Computed values

## TiNb3Co8 (space group P-4m2)
GGA-PBEsol results
a: 4.676 Å
c lattice constant: 6.612 Å

## HfSnSe3Te (space group P3m1), Cl-on-Se substitution (site 1 of 3), 16.7% Cl
PBE+D3(BJ) results
a: 3.832 Å
c lattice constant: 12.50 Å
⟨d⟩ from the doped site to its 3 NNs: 2.875 Å
relative variation of the volume per atom: 1.449 %

## ZB InP
GGA-PBEsol results
a: 5.879 Å
D_calc: 4.765 g cm⁻³
avg. NN distance rNN: 2.546 Å
average distance between In and its 4 nearest neighbours: 2.546 Å
measured: a = 5.869 Å (sphalerite, 298 K), density 4.78 g/cm³ (zincblende)

## MnCo4Ni3 (space group P-4m2), Fe-on-Co substitution (site 3 of 3), 6.25% Fe
GGA-PBEsol results
a: 3.509 Å
c lattice constant: 6.903 Å
⟨d⟩ from the doped site to its 12 NNs: 2.453 Å
relative variation of the volume per atom: 0.158 %

## CoPdGe (space group P4/nmm)
GGA-PBEsol results
a: 3.571 Å
c lattice constant: 6.252 Å
D_calc: 9.914 g cm⁻³
avg. NN distance rNN: 2.380 Å
closest atom–atom distance: 2.339 Å

## Co3PdSi4 (space group R3)
GGA-PBEsol results
a: 6.324 Å
c lattice constant: 7.874 Å

## SnMoSe4 (space group P-6m2), In-on-Sn substitution, 1 in 4
rev-vdW-DF2 results
a: 3.530 Å
c lattice constant: 12.70 Å
⟨d⟩ from the doped site to its 6 NNs: 2.718 Å
relative variation of the volume per atom: -0.358 %

## ordered Ga0.5Al0.5P0.75Sb0.25 (space group R3m)
LDA results
a: 3.947 Å
c lattice constant: 38.85 Å

## ordered Zr0.5Ti0.5Si, (100)-cut slab, about 8 Å thick (on the ordered crystal's own axes)
GGA-PBE results
a: 5.184 Å
b: 6.772 Å
avg. NN distance rNN: 2.508 Å
separation of the outermost nuclei along the surface normal: 5.758 Å

## α-cristobalite GeO2
GGA-PBEsol results
a: 4.983 Å
c lattice constant: 7.190 Å
measured: a = 4.99, c = 7.06 Å (α-cristobalite type)

## TiW2CN2 (space group P-6m2), Bi-on-W substitution, 1 in 8
GGA-PBEsol results
a: 2.910 Å
c lattice constant: 8.440 Å
⟨d⟩ from the doped site to its 6 NNs: 2.356 Å
relative variation of the volume per atom: 3.981 %

## Cs2Al2As2O7 (space group C2), F-on-O substitution (site 2 of 3), 1 in 14
r²SCAN results
a: 11.32 Å
b: 9.007 Å
c lattice constant: 5.547 Å
⟨d⟩ from the doped site to its 2 NNs: 1.825 Å
relative variation of the volume per atom: 0.438 %

## Ti3Hf2C2N3 (space group R3m), Cl-on-N substitution (site 1 of 3), 16.7% Cl
GGA-PBEsol results
a: 3.120 Å
c lattice constant: 39.65 Å
⟨d⟩ from the doped site to its 6 NNs: 2.709 Å
relative variation of the volume per atom: 6.487 %

## In3P2As (space group P3m1)
r²SCAN results
a: 4.223 Å
c lattice constant: 10.35 Å
D_calc: 5.003 g cm⁻³
avg. NN distance rNN: 2.570 Å
closest atom–atom distance: 2.557 Å

## FeCl3, Hf-on-Fe substitution in a sheet, 1 in 8
GGA-PBE results
a: 6.233 Å
separation of the outermost nuclei along the surface normal: 2.831 Å
⟨d⟩ from the doped site to its 6 NNs: 2.461 Å
ΔA_atom/A_atom: 1.246 %

## ordered Sc0.5Ga0.5N (space group R-3m), O-on-N substitution, 1 in 14
GGA-PBE results
a: 3.132 Å
c lattice constant: 15.07 Å
⟨d⟩ from the doped site to its 6 NNs: 2.273 Å
relative variation of the volume per atom: 0.171 %

## CaHfAs2 (space group R-3m), W-on-Hf substitution, under -0.5% of biaxial strain in the (0001) plane ({111} on the underlying cubic axes), 1 in 7
GGA-PBEsol results
a: 3.868 Å
c lattice constant: 20.14 Å
⟨d⟩ from the doped site to its 6 NNs: 2.618 Å
relative variation of the volume per atom: -0.564 %

## Ga3AlAs2Bi2 (space group Pm), Si substituting for Ga (site 3 of 3), 8.33% Si
GGA-PBE results
a: 7.456 Å
b: 4.319 Å
c lattice constant: 7.487 Å
⟨d⟩ from the doped site to its 4 NNs: 2.593 Å
relative variation of the volume per atom: 0.268 %

## L21 CrCo2Si
GGA-PBEsol results
a: 5.566 Å
D_calc: 7.624 g cm⁻³
avg. NN distance rNN: 2.410 Å
closest atom–atom distance: 2.410 Å

## TiSi3C4 (space group P3m1)
GGA-PBEsol results
a: 3.135 Å
c lattice constant: 10.31 Å
D_calc: 3.408 g cm⁻³
avg. NN distance rNN: 1.901 Å
closest atom–atom distance: 1.864 Å

## NbN (space group I41md)
r²SCAN results
a: 2.905 Å
c lattice constant: 10.31 Å
D_calc: 8.166 g cm⁻³
avg. NN distance rNN: 2.219 Å
closest atom–atom distance: 2.219 Å
measured: NbN (hexagonal): density 8.43 g/cm³

## ScGe2SbTe5 (space group P3m1), Tl-on-Ge substitution (site 1 of 2), 12.5% Tl
rev-vdW-DF2 results
a: 4.225 Å
c lattice constant: 17.19 Å
⟨d⟩ from the doped site to its 6 NNs: 3.155 Å
relative variation of the volume per atom: 1.262 %

## FePd3 (space group Pmmm)
GGA-PBE results
a: 2.758 Å
b: 3.802 Å
c lattice constant: 5.593 Å
D_calc: 10.62 g cm⁻³
avg. NN distance rNN: 2.710 Å
average distance between Pd and its 12 nearest neighbours: 2.755 Å

## Ti2HfCN2 (space group P-3m1), Zr-on-Hf substitution, 1 in 4
GGA-PBEsol results
a: 3.090 Å
c lattice constant: 7.474 Å
⟨d⟩ from the doped site to its 6 NNs: 2.218 Å
relative variation of the volume per atom: 0.262 %

## Li2PNO2 (space group Cmc21)
GGA-PBEsol results
a: 9.026 Å
b: 5.397 Å
c lattice constant: 4.706 Å
measured: a = 9.069, b = 5.4, c = 4.686 Å (powder X-ray diffraction, on the paper's own axes)

## ordered GeTe0.25Se0.75 (space group R3m), Bi-on-Te substitution, 1 in 4
GGA-PBEsol results
a: 7.936 Å
c lattice constant: 10.21 Å
⟨d⟩ from the doped site to its 6 NNs: 2.868 Å
relative variation of the volume per atom: 0.036 %

## Mg5Zn2Se7 (space group Immm)
r²SCAN results
a: 3.837 Å
b: 5.428 Å
c lattice constant: 26.83 Å
D_calc: 4.786 g cm⁻³
avg. NN distance rNN: 2.697 Å
average distance between Zn and its 6 nearest neighbours: 2.695 Å

## ordered Ga1.5Al1.5NP2 (space group Cm), Cd-on-Al substitution (site 3 of 3), 11.1% Cd
LDA results
a: 13.48 Å
b: 3.584 Å
c lattice constant: 8.662 Å
mean nearest-neighbor distance dNN of the dopant site: 2.193 Å
relative variation of the volume per atom: 0.711 %

## ordered Mg0.5Zn0.5Se (space group R-3m), Cu-on-Zn substitution, 1 in 7
GGA-PBE results
a: 3.844 Å
c lattice constant: 18.79 Å
⟨d⟩ from the doped site to its 6 NNs: 2.666 Å
relative variation of the volume per atom: -0.658 %

## ordered AlP0.5As0.5 (space group R3m), Te-on-As substitution, 1 in 7
GGA-PBE results
a: 3.985 Å
c lattice constant: 19.62 Å
⟨d⟩ from the doped site to its 4 NNs: 2.691 Å
relative variation of the volume per atom: 1.191 %

## hcp Pb
GGA-PBE results
a: 3.506 Å
c lattice constant: 5.953 Å
D_calc: 10.86 g cm⁻³
avg. NN distance rNN: 3.506 Å
closest atom–atom distance: 3.506 Å
measured: a = 3.48, c = 5.59 Å (diffraction); Pb (Fm-3m): density 11340 kg/m³ (sheet)

## alpha-Zr (space group P63/mmc)
GGA-PBEsol results
a: 3.178 Å
c lattice constant: 5.116 Å
measured: a = 3.232, c = 5.147 Å